HSE06+D3 gives hexagonal Pb3Zr5 (P63/mcm) a volume per atom of 22.1 A^3/atom. As measured, Pb3Zr5 (P63/mcm) has a volume of 23.04 Å³/atom (diffraction). RPBE gives filled skutterudite Fe4LaSb12 an elastic stiffness coefficient c33 of 178 GPa, an elastic stiffness coefficient c44 of 44.4 GPa and an elastic stiffness coefficient c66 of 44.4 GPa. r²SCANh predicts that tetragonal scheelite BiVO4 (I41/a) (remark: of the electrons alone, at long wavelengths) has an optical index n of 2.46 and a birefringence magnitude of 0.180. Experiment gives BiVO4 (phase not stated) a refractive index of 2.45 (single crystal, at 670 nm, mean refractive index). DFT-PBE predicts that haydeeite (Cl2Cu3H6MgO6) (remark: in its own antiferromagnetic order) has a magnetization M of 0.00 μB per atom. hybrid DFT (HSE06) gives orthorhombic In2Te3 (Imm2) a volume per atom of 37.2 A^3/atom. Experiment gives In2Te3 (F-43m) a volume of 35.18 Å³/atom (diffraction). DFT-PBE predicts that orthorhombic LaFeO3 (Pnma) has a Fe spin magnetic moment ms of 3.56 μ_B. Experimentally, LaFeO3 (Pnma) has an ordered moment of 4.6 μB (orthorhombic perovskite, for Fe). hybrid DFT (HSE06) predicts that barite-type O4PbS has a calculated bandgap energy of 5.60 eV. r²SCAN+rVV10 gives monoclinic O2W a magnetization M of 0.00 μB per atom. optB86b-vdW predicts that MnO3Si clinopyroxene has a modulus of elasticity in shear (isotropic) of 40.5 GPa, a polycrystalline Young's modulus E of 105 GPa, an isotropic Poisson ratio ν of 0.295, an elastic stiffness coefficient c11 of 133 GPa, an elastic stiffness coefficient c12 of 57.4 GPa and an elastic stiffness coefficient c13 of 59.0 GPa. MS2 gives hexagonal B2V an elastic stiffness coefficient c33 of 504 GPa, an elastic stiffness coefficient c44 of 241 GPa and an elastic stiffness coefficient c66 of 310 GPa. DFT (LDA) gives rhombohedral B4C an optical dielectric constant of 8.21. optB86b-vdW predicts that SmAlO3 (Pnma) has an elastic stiffness coefficient c33 of 382 GPa, an elastic stiffness coefficient c44 of 141 GPa and an elastic stiffness coefficient c66 of 143 GPa. vdW-DF2 predicts that monoclinic BiCdClO2 (P21/m) has a ΔEf of -1.39 eV per atom. PBE0 gives defect stannite HgIn2Te4 a modulus of elasticity in shear (isotropic) of 14.5 GPa, a polycrystalline Young's modulus E of 36.6 GPa, an isotropic Poisson ratio ν of 0.261, an elastic stiffness coefficient c11 of 39.1 GPa, an elastic stiffness coefficient c12 of 24.2 GPa and an elastic stiffness coefficient c13 of 17.2 GPa. In experiments on it, the C11 is 43.1 GPa (defect stannite, single crystal, 77 K, ultrasonic), the C12 is 25.4 GPa (defect stannite, single crystal, ultrasonic pulse superposition) and the C13 is 21.8 GPa (defect stannite, single crystal, 77 K or room temperature, ultrasonic pulse superposition). revPBE+D3 gives B2 AlSc a ΔEf of -0.48 eV per atom. optB88-vdW gives alunite (Al3H6KO14S2) a ΔEf of -1.98 eV per atom. In experiments on it, the formation enthalpy is -5169.8 kJ/mol (alunite, 298 K, synthetic, almost stoichiometric). r²SCAN+rVV10 gives rock-salt IRb (Fm-3m) a total (electronic + ionic) dielectric constant of 4.6. Measurements on it find a static permittivity of 4.9. DFT (LDA) predicts that hexagonal AlSc2 (P63/mmc) has a Sc spin magnetic moment ms of 0.00 μ_B. SCAN gives tetragonal AgTe2Tl (I-4m2) a ΔEf of -0.02 eV per atom. As measured, AgTe2Tl (I-4m2) has a formation enthalpy of -62.1 kJ/mol (298 K, EMF). DFT-PBE gives orthorhombic Nd2Te3 (Pnma) a ΔEf of -1.47 eV per atom. Experimentally, Nd2Te3 (phase not stated) has a formation enthalpy of -190 kcal/mol (298 K). HSEsol predicts that beta-FeNaO2 has a volume per atom of 13.3 A^3/atom. As measured, FeNaO2 (Pna21) has a volume of 13.60 Å³/atom (diffraction). r²SCANh predicts that wolframite-type MnO4W (r2SCAN+U relaxed structure) has a calculated smallest valence-to-conduction band separation at the same k-point of 3.06 eV. B3LYP gives hexagonal Lu5Si3 (P63/mcm) a volume per atom of 23.2 A^3/atom. In the lab, it shows a volume of 22.35 Å³/atom (diffraction). DFT (r2SCAN) gives GdAg2 (I4/mmm) (remark: in its own antiferromagnetic order) a magnetization M of 0.00 μB per atom. optB88-vdW gives L12 Rh3Zr (Pm-3m) a ΔEf of -0.72 eV per atom. BLYP gives D03 Fe3Si a speed of sound for longitudinal waves of 6.42 km/s, a transverse elastic wave velocity of 3.23 km/s and a ΘD of 470 K. Measurements on Fe3Si (Fm-3m) find a Debye temperature of 477 K. HSEsol gives red bronze KMo3O9 (C2/m) a ΔEf of -2.01 eV per atom. HSEsol gives wurtzite CdS (P63mc) (remark: of the electrons alone, at long wavelengths) an optical index n of 2.28 and a birefringence magnitude of 0.0152. In the lab, it shows a refractive index of 2.5 (visible spectrum) and a size of the birefringence of 0.023 (cadmium yellow pigment). BLYP predicts that CsTbCdSe3 (Cmcm) has a cell parameter a of 4.410 angstrom, a b of 16.836 angstrom and a unit-cell edge length c of 11.512 angstrom. In the lab, CsTbCdSe3 (Cmcm) shows a = 4.261, b = 15.832, c = 11.11 Å (153 K, diffraction, on the paper's own axes). BLYP gives BaEu2ZnO5 (Pnma) a cell parameter a of 12.780 angstrom, a b of 5.894 angstrom and a unit-cell edge length c of 7.396 angstrom. Experimentally, BaEu2ZnO5 (Pnma) has a = 7.179, b = 12.536, c = 5.791 Å (orthorhombic green phase (BaY2CuO5 type), (Pbnm setting, x-ray powder Rietveld refinement, on the paper's own axes). B3LYP predicts that chalcopyrite AgGaTe2 has a calculated smallest valence-to-conduction band separation at the same k-point of 1.16 eV. Experimentally, it has a band gap of 1.31 eV (chalcopyrite, 300 K, direct). optB86b-vdW gives Cs2HgCl4 (Pnma) a volume per atom of 34.7 A^3/atom. When Cs2HgCl4 (Pnma) is measured, the volume is 35.76 Å³/atom (295 K, diffraction).